Q: What does r²SCAN give for monoclinic CoPb2As2O8 (C2/m, monoclinic)?
A: The maximum local spin moment is 2.670 μ_B.

Q: What does PBEsol give for orthorhombic AlGaNAs (Pmm2, orthorhombic) (under uniaxial strain of -3% in the [001] direction, other dimensions fixed)?
A: The calculated E_gap is 0.00 eV.

Q: What does r²SCAN+rVV10 give for orthorhombic CuRu (Cmmm, orthorhombic)?
A: The DOS near EF (about ±0.2 eV) is 1.227 states/eV per atom and the average Fermi velocity is 3.780 10⁵ m/s.

Experimentally, unstrained MgAl2O4 (cubic spinel, Fd-3m) has a highest zone-centre phonon of 782 cm⁻¹ (single crystal, Raman spectroscopy).
Task: estimate the PBE result for MgAl2O4 (R3m) (-1% biaxial strain in the (0001) plane) (remark: without LO-TO splitting).
Answer: top zone-centre optical mode 766 cm^-1

Q: What does PBEsol give for cubic Cd2PtLi (Fm-3m, cubic) (remark: doubtful)?
A: The mass density is 10.64 g/cm³.

Q: What does r²SCAN give for monoclinic CuVBr2F (P2/m, monoclinic)?
A: The mean atomic volume is 20.5 Å³/atom.

Q: What does PBE give for trigonal Al2NP (P3m1, trigonal) (-2% (11-20) biaxial strain)?
A: The (11-20) out-of-plane strain is 1.494 %.

Q: What does PET-MAD-S 1.6 (machine-learned potential) give for TaNbTe8 (P422)?
A: The mean atomic volume is 30.4 Å³/atom.

Q: What does LDA give for Heusler SnMnNi2 (Fm-3m, cubic) (+0.8% (111) biaxial strain)?
A: The DOS near EF (about ±0.2 eV) is 0.700 states/eV per atom, the average Fermi velocity is 4.034 10⁵ m/s, the spin polarisation near the Fermi level is -30.86 %, the maximum local spin moment is 3.228 μ_B, the strain energy is 1.651 meV per atom and the mean biaxial stress (tension positive) is 2.678 GPa.

Q: What does B3LYP give for rhombohedral ordered ZnS0.5Se0.5 (R3m, rhombohedral)?
A: The calculated E_gap is 2.99 eV.

Q: What does r²SCAN give for trigonal Sc2YN3 (P-3m1, trigonal)?
A: The CBM effective mass is 0.22 mₑ.

Q: What does rev-vdW-DF2 give for hexagonal ordered W0.5Mo0.5S2 (P-6m2, hexagonal) (pressurized to 0.5 GPa)?
A: The mean atomic volume is 17.7 Å³/atom.

Q: What does MACE-MPA-0 (machine-learned potential) give for monoclinic V2NbTiTa2C4 (Pm, monoclinic)?
A: The formation enthalpy is -0.57 eV per atom.

Task: estimate the PBE result for TiVMoN3 (P3m1) (at 4.5 GPa).
Answer: mean atomic volume 9.3 Å³/atom

Measurements on Na2CrO4 (Cmcm) find a volume of 13.84 Å³/atom (diffraction).
Task: estimate the PET-OMat-S (machine-learned potential) result for orthorhombic Na2CrO4 (Cmcm).
Answer: mean atomic volume 14.3 Å³/atom

Task: estimate the PET-MAD-S 1.6 (machine-learned potential) result for B20 RuGe (uniaxially strained by -3% along [110]).
Answer: mean atomic volume 14.3 Å³/atom

Q: What does PBE give for Mn5Zn5B2 (C2)?
A: The net magnetization is 0.05 μB per atom.

Q: What does PBEsol give for AgAlTe2 (Pm) (remark: doubtful: the average over energy may be far from the value at the Fermi level itself, and can even change the other way)?
A: The DOS near EF (about ±0.4 eV) is 0.466 states/eV per atom.

Task: estimate the r²SCAN+rVV10 result for monoclinic V3WSeTe7 (Pm, monoclinic) (+0.5% (001) biaxial strain).
Answer: a 6.373 Å, b-axis length 3.469 Å, lattice parameter c 13.22 Å, mass density 7.439 g/cm³, mean NN distance 2.657 Å and shortest bond length from Te to its first coordination sphere 2.627 Å

Task: estimate the PBEsol result for tetragonal Mg2LaKO4 (P4/mmm, tetragonal) (ε_biax = +3% in the (001) plane, all other strains zero).
Answer: strain energy 23.76 meV per atom and mean biaxial stress (tension positive) 8.461 GPa

Q: What does MACE-MPA-0 (machine-learned potential) give for trigonal InAuO2 (P3m1, trigonal) (remark: without LO-TO splitting)?
A: The top zone-centre optical mode is 344 cm^-1.

Task: estimate the LDA result for monoclinic InB2N3 (C2/m, monoclinic).
Answer: mean atomic volume 10.2 Å³/atom

Q: What does PBE give for monoclinic HfGeSi2O8 (C2, monoclinic)?
A: The CBM effective mass is 0.63 mₑ.

Experiment gives AlTi3C2 (P63/mmc) a band gap of 0 eV (MAX phase, a metal, no gap).
Q: What does revTPSS give for alpha-AlTi3C2?
A: The calculated E_gap is 0.00 eV.